Calculated properties

With PET-OMAD-S (machine-learned potential), we obtain for a Sc_{Ti} center in TiV5 (C2/m, No. 12) (sublattice concentration 1/4) a substitutional energy of 0.9 eV. With rVV10, we obtain for a 2D sheet of TiSnSe4 (C2/m, No. 12) (1-layer) an enthalpy of formation of -0.5 eV/atom. With DFT (r2SCAN), we obtain for a Cu_{Ru} center (site 3 of 3) in Ca2Ru3CoB4 (P-4m2, No. 115) (sublattice concentration 1/12) a density of states within about 0.4 eV of the Fermi energy of 0.411 states/eV per atom. In the lab, undoped Sr2Ta2O7 (Cmcm) shows a band gap of 4.6 eV (powder). With r2SCAN+rVV10+SOC, we obtain for K substituting for Sr (12-fold site) in Sr2Ta2O7 (Cmcm) (1 in 8) a calculated largest gap near EF of 3.445 eV and a calculated gap between the highest occupied and lowest unoccupied levels of 0.000 eV. In the lab, Nb2O2F3 (C2/c) shows a volume of 12.79 Å³/atom (296 K, diffraction). Calculations on Nb2O2F3 (C2/c, No. 15) with r2SCAN+rVV10 yield a volume of 13 Å3/atom. With r2SCAN+SOC, we obtain for a neutral V_{Sr} center (site 2 of 2) in Sr3ScTa2O9 (P-3m1, No. 164) (supercell size: 30 atoms, reference: pure elements) (remark: doubtful: it includes the strain energy of another functional's geometry) a formation enthalpy of 1.8 eV. Calculations on a film, in (100) orientation, of BaIn3Bi (approx. thickness 7 Å, Al instead of the outermost In) with SOGGA yield a vacuum work function of 3.4 eV. With DFT (PBEsol), we obtain for the (0001) surface of YbAl2Ge2 (P-3m1) (20.2 Å film) a vacuum work function of 4.2 eV. With DFT (r2SCAN), we obtain for ordered Cd0.25Hg0.75S (I-42m, No. 121) a lattice parameter a of 5.926 Å and a unit cell dimension c of 11.84 Å. With DFT (r2SCAN), we obtain for Ag2Al (001) (C2/c, No. 15) (11.5-Å-thick slab) an average distance from each atom to its closest neighbor of 2.791 Å, a distance between the top and bottom atomic planes of the slab of 9.478 Å and a shortest interatomic distance d_min of 2.786 Å. With SCAN+rVV10, we obtain for CdSn4Se5 (110) (I4/mmm, No. 139) (11.8-Å-thick slab) an electron affinity (EA) of 3.7 eV. Calculations on a Pd_{Al} center (next to 6 Al and 6 Co) in Co2Al5 (P63/mmc, No. 194) (sublattice concentration 1/20) with DFT (r2SCAN) yield a substitutional energy of 0.4 eV.